DFT results

revPBE run on NiPtIrRu in Pmmm finished: density of states within about 0.2 eV of the Fermi level = 1.598 states/eV per atom, mean Fermi velocity = 2.966 10⁵ m/s
revTPSS run on WTi3Si2V2 in Pm finished: density of states within about 0.2 eV of the Fermi level = 1.119 states/eV per atom
PBEsol run on Cu2NCl in P-4m2 finished: density of states within about 0.2 eV of the Fermi level = 0.453 states/eV per atom, mean Fermi velocity = 3.635 10⁵ m/s
PBEsol run on Fe4HfSc in F-43m, (110) plane strained biaxially by -1.5% finished: density of states within about 0.2 eV of the Fermi level = 0.840 states/eV per atom, spin polarisation near the Fermi level = 16.62 %, largest spin moment on one atom = 1.615 μB, mean in-plane stress, positive in tension = -4.686 GPa
r2SCAN run on LaAu in Cmcm, -1% biaxial strain in the (001) plane finished: density of states within about 0.2 eV of the Fermi level = 0.664 states/eV per atom, mean Fermi velocity = 4.800 10⁵ m/s, energy relative to the unstrained cell = 1.363 meV/atom, mean in-plane stress, positive in tension = -0.835 GPa
PBE run on cubic Laves phase Ni2Hf finished: density of states within about 0.2 eV of the Fermi level = 0.635 states/eV per atom
rSCAN run on SnSeTe in P3m1, at the lattice parameters of PtSeTe finished: density of states within about 0.2 eV of the Fermi level = 0.348 states/eV per atom, mean Fermi velocity = 9.445 10⁵ m/s
PBEsol run on hcp Co in P63/mmc finished: density of states within about 0.2 eV of the Fermi level = 0.855 states/eV per atom, spin polarisation near the Fermi level = -62.75 %, largest spin moment on one atom = 1.580 μB [experiment: ordered moment 1.71 μB (powder, for Co)]
PBE run on ZnCdLi6 in R-3m, (0001) plane strained biaxially by -1.2% finished: density of states within about 0.2 eV of the Fermi level = 0.441 states/eV per atom
AM05 run on LaNi2P2 in I4/mmm finished: density of states within about 0.2 eV of the Fermi level = 0.381 states/eV per atom
r2SCAN run on Au in Fm-3m finished: density of states within about 0.2 eV of the Fermi level = 0.280 states/eV per atom, mean Fermi velocity = 13.88 10⁵ m/s
PBE run on TiTa2ZrSi4 in Pmm2, +0.75% uniaxial strain parallel to [010] finished: density of states within about 0.2 eV of the Fermi level = 0.543 states/eV per atom, energy relative to the unstrained cell = 0.357 meV/atom, uniaxial stress, positive in tension = 0.879 GPa
PBEsol run on BaRh2Ge2 in I4/mmm finished: density of states within about 0.2 eV of the Fermi level = 0.288 states/eV per atom, Drude plasma energy (mean over directions) = 3.334 eV, Drude plasma energy (in the basal plane) = 2.833 eV, Drude plasma energy (along c) = 4.159 eV, resistivity times mean free path, ρλ (mean over directions) = 27.26 10⁻¹⁶ Ω m², resistivity times mean free path, ρλ (in the basal plane) = 32.16 10⁻¹⁶ Ω m²
PBE run on V3CdN in Pm-3m, on the lattice of Ni3CdN finished: density of states within about 0.2 eV of the Fermi level = 1.308 states/eV per atom, Drude plasma energy (mean over directions) = 3.707 eV, resistivity times mean free path, ρλ (mean over directions) = 8.167 10⁻¹⁶ Ω m²
PBE run on white tin (Sn), -1.6% uniaxial strain parallel to [110] finished: density of states within about 0.2 eV of the Fermi level = 0.499 states/eV per atom, mean Fermi velocity = 12.38 10⁵ m/s, energy relative to the unstrained cell = 1.305 meV/atom, uniaxial stress, positive in tension = -1.006 GPa
PBE run on GaIn2BaNaP4 in P-42m, -1.5% uniaxial strain parallel to [001] (remark: doubtful) finished: density of states within about 0.2 eV of the Fermi level = 0.050 states/eV per atom